Simulation summary

With optB88-vdW, we obtain for AgInGa4Te4Se4 (P-42m, no. 111) a volume of 29 Å³/atom.
In experiments on V3Si (Pm-3n), the volume is 13.30 Å³/atom (diffraction). Calculations on A15 trivanadium silicide (Pm-3n, no. 223) with MACE-MPA-0 (machine-learned potential) yield a volume of 13 Å³/atom.
Calculations on Sc2AgZn (Cmcm, no. 63) with PET-OMat-S (machine-learned potential) yield a volume of 20 Å³/atom.
Calculations on ScPtAl (P-62m, no. 189) with PET-MAD-S 1.6 (machine-learned potential) yield a volume of 18 Å³/atom.
Calculations on AlTi5 (P-6m2, no. 187) (pressurized to 10 GPa) with optB88-vdW yield a volume of 16 Å³/atom.
Calculations on InGa2AlSb2As2 (Amm2) with PBEsol+D3(BJ) yield a volume of 26 Å³/atom.
With PET-OMAD-S (machine-learned potential), we obtain for ScZrV2Bi2 (I4mm) a volume of 20 Å³/atom.
With HSE06+D3(BJ), we obtain for Nb2MoS5Se (Cm, no. 8) a volume of 18 Å³/atom.
With PET-MAD-S 1.6 (machine-learned potential), we obtain for In7As2Bi5 (R3m) a volume of 35 Å³/atom.
Experiment gives unstrained LaFeO3 (Pnma) a volume of 12.14 Å³/atom (275 K, diffraction). With r²SCAN+rVV10, we obtain for rhombohedral lanthanum iron oxide (-2% strain applied along the [0001] axis) a volume of 12 Å³/atom.
Measurements on CuO (C2/c) find a volume of 9.85 Å³/atom (diffraction). Calculations on copper monoxide (P42/mmc, no. 131) with DFT-LDA yield a volume of 10 Å³/atom.
With DFT-LDA, we obtain for Sc2AsTe (P63/mmc, no. 194) (under biaxial strain of -3% in the (0001) plane) a volume of 21 Å³/atom.
Calculations on ZrPt2SSe5 (P3m1) with rVV10 yield a volume of 23 Å³/atom.
With HSEsol, we obtain for Fe2Pd3Zn (P4/mmm, no. 123) a volume of 14 Å³/atom.
Calculations on BeTe (F-43m) with rSCAN yield a volume of 23 Å³/atom.
Calculations on Sr2ZnCuAs2 (P-6m2, no. 187) with SCAN yield a volume of 23 Å³/atom.
In the lab, MoTe2 (P63/mmc) shows a volume of 24.96 Å³/atom (diffraction). Calculations on 2H-molybdenum(IV) telluride (P63/mmc, no. 194) with rVV10 yield a volume of 27 Å³/atom.
With r²SCAN, we obtain for Hf3TaP (Pm-3m, no. 221) a volume of 22 Å³/atom.
With r²SCAN, we obtain for NiAu2In (P4/mmm, no. 123) a volume of 16 Å³/atom.
Calculations on ZrVMo (P3m1, no. 156) with WC yield a volume of 17 Å³/atom.
Calculations on Ru4Ni2Al3Ga3 (I4/mmm, no. 139) with GGA-PBEsol yield a volume of 13 Å³/atom.
With GGA-PBEsol, we obtain for In3Al4Sb7 (R3m) a volume of 31 Å³/atom.
With GGA-PBEsol, we obtain for Zn3TeN4 (I-42m) a volume of 12 Å³/atom.
With PET-MAD-S 1.6 (machine-learned potential), we obtain for Rb4SeTe (P4/mmm, no. 123) a volume of 47 Å³/atom.
Calculations on HfPtNiAl (F-43m) with DFT-LDA yield a volume of 15 Å³/atom.
With vdW-DF3-opt2, we obtain for LaAg2Al2 (I4/mmm, no. 139) a volume of 21 Å³/atom.
With GGA-PBEsol, we obtain for RbSc2Cl7 (Cmmm, no. 65) a volume of 26 Å³/atom.
Calculations on NbWSiC3 (P3m1, no. 156) (under biaxial strain of -0.8% in the (10-10) plane) with GGA-PBEsol yield a volume of 12 Å³/atom.
Calculations on AgCoIn2Bi2 (F222, no. 22) with HSE (remark: doubtful: it relaxed to a cell whose proportions differ from the given one's by over 8%) yield a volume of 24 Å³/atom.
With GGA-PBEsol, we obtain for Pb3CdS2Se2 (R3m) (-4.5% uniaxial strain along [11-20]) a volume of 25 Å³/atom.
With Stillinger-Weber (force field), we obtain for Cd5ZnSe4Te2 (Cm, no. 8) a volume of 29 Å³/atom.
Calculations on Cs2NaTaSe4 (I-42m, no. 121) with GGA-PBEsol yield a volume of 34 Å³/atom.